Computed values

crystal; symmetry; case; method; remark; result; expt.
WIr5; Amm2, #38; -; PET-MAD-S 1.6 (machine-learned potential); -; "polycrystalline shear modulus in the Voigt-Reuss-Hill approximation 154.1 GPa; Young's modulus (Voigt–Reuss–Hill average) 389.3 GPa; polycrystalline Poisson's ratio ν (Hill average) 0.263; polycrystalline longitudinal sound velocity 4.692 km s⁻¹; vt (polycrystal) 2.660 km s⁻¹; Debye temperature derived from elastic moduli 360.7 K"; -
Mg5Pd4Ni; P4/mmm, #123; -; WC; doubtful; density of electronic states g(E) within roughly 0.2 eV on either side of the Fermi level 0.330 states/eV per atom; -
La2TiZnSb2O2; P-4m2; -; PBEsol+DMFT; -; "long-time d-shell moment in the paramagnet (maximum over sites) 0.606 μ_B; largest instantaneous d-shell magnetic moment 1.763 μ_B; quasiparticle mass enhancement factor m*/mb 1.420"; -
Pb7SiC4; P3m1; -; GGA-PBEsol; -; ΔHf 0.86 eV per atom; -
Co2NiPd; P4/nmm, #129; -; GGA-PBEsol; -; bulk modulus B 225 GPa; -
C14H14N4O4; P-1, #2; +4.5% (100) biaxial strain; r²SCAN; doubtful; effective mass of electrons 7.32 m_0; -
Ti3MoC4; I4/mmm, #139; -; AM05; doubtful: it includes the strain energy of another functional's geometry; ΔHf -0.76 eV per atom; -
PdAgSn4; P4/mmm, #123; -; LDA; -; density of electronic states g(E) within roughly 0.2 eV on either side of the Fermi level 0.361 states/eV per atom; -
MnCo5Ga2; I4/mmm, #139; +2% (110) biaxial strain; r²SCAN; -; net magnetic moment μ 1.30 μ_B/atom; -
V2MoO6; P-31m, #162; +3.6% (0001) biaxial strain; LDA; -; "density of electronic states g(E) within roughly 0.2 eV on either side of the Fermi level 0.576 states/eV per atom; spin polarization near the Fermi level 35.50 %; maximum local spin moment 1.321 μ_B"; -
Fe3Pt2; I4/mmm, #139; in the unit cell of Fe3Co2; r2SCAN+rVV10; -; net magnetic moment μ 1.72 μ_B/atom; -
RbNa2MnO4; I-4, #82; -; PET-OMat-S (machine-learned potential); -; bulk modulus B 39 GPa; -
D022 niobium trialuminide; -; -; LDA; -; average volume per atom 15.3 Å^3/atom; -
KCaBi; P4/nmm; -; HSE06@PBE; -; computed electronic band gap 1.49 eV; -
MnCu2Zn; P4/mmm, #123; -1.5% equibiaxial strain in (001), other strain components zero; HSE; -; "density of electronic states g(E) within roughly 0.4 eV on either side of the Fermi level 0.276 states/eV per atom; maximum local spin moment 4.116 μ_B"; -
C10H16N4O4; P21/c, #14; under 1 GPa pressure; HSE06+D3(BJ); without LO-TO splitting; highest phonon wavenumber at q = 0 (without LO–TO splitting) 3277 cm^-1; -
GeIF3; Cmc21, #36; under 3 GPa pressure; HSE06+D3; -; "a-axis length 7.395 Å; lattice constant b 11.18 Å; c lattice constant 4.684 Å; density 4.401 g/cm^3; ⟨dNN⟩ 1.847 Å; average distance from the I site to its first coordination shell 2.408 Å"; -
Zr3VN; C2/m; -; r²SCAN; -; density of electronic states g(E) within roughly 0.2 eV on either side of the Fermi level 0.766 states/eV per atom; -
Zr2NiSbP; P63/mmc, #194; +2.4% (0001) biaxial strain; PBEsol+DMFT; -; "long-time d-shell moment in the paramagnet (maximum over sites) 0.037 μ_B; largest instantaneous d-shell magnetic moment 0.985 μ_B; quasiparticle mass enhancement factor m*/mb 1.038"; -
MnSiN2 (manganese silicon nitride); R-3m, #166; -; GGA-PBEsol; not the ground state; computed electronic band gap 0.00 eV; MnSiN2 (Pna21): band gap 3.5 eV (powder, diffuse reflectance)
In; Im-3m; -; GGA-PBEsol; -; "density of electronic states g(E) within roughly 0.2 eV on either side of the Fermi level 0.450 states/eV per atom; elastic stiffness coefficient c11 42.49 GPa; elastic stiffness coefficient c12 45.37 GPa; elastic stiffness coefficient c44 12.17 GPa"; -
V3Pd2Pt; P4/mmm, #123; -; GGA-PBEsol; without LO-TO splitting; highest phonon wavenumber at q = 0 (without LO–TO splitting) 293 cm^-1; -
SrCuZnAs2; F222, #22; ordered I-4m2 structure; GGA-PBEsol; -; density of electronic states g(E) within roughly 0.4 eV on either side of the Fermi level 0.343 states/eV per atom; -
La2NiTiO6; R-3, #148; -; GGA-PBEsol; not the ground state; average volume per atom 11.7 Å^3/atom; -